Computed values

| formula | space group | method | computed band gap [eV] | expt. |
|---|---|---|---|---|
| NbW8Mn | R3m | DFT-r2SCAN | 0.00 | - |
| Ca2HIO6 | P1 | DFT-r2SCAN | 3.20 | - |
| orthorhombic ScCoC₂H | Amm2 | DFT-PBE | 0.00 | - |
| tetragonal LiBO₂ | - | DD-r2SCANH | 11.43 | LiBO2 (P21/c): optical gap = 7.56 eV (vacuum-UV transmission cutoff) |
| orthorhombic TlLu₂CuS₄ | Cmcm | DFT-HSE06 | 1.70 | - |
| AgCuSiS3 | Cc | r2SCANh | 2.54 | - |
| GdAg2In | Fm-3m | DFT-r2SCAN | 0.00 | - |
| hexagonal BaPb₂Cl₆ | P6̄2m | DFT-HSE06 | 4.22 | - |
| tetragonal TlAg₂I₃ | P4̄m2 | DFT-HSE06 | 2.71 | - |
| CsCu2Br3 | Cmcm | HSEsol | 3.07 | optical gap = 3.89 eV (powder, photoluminescence excitation peak at room temperature) |
| ZnBr2 | R-3m | DFT-HSE06 | 4.42 | - |
| chalcopyrite MgSiP₂ | - | QSGW | 2.65 | band gap = 2.03 eV (chalcopyrite) |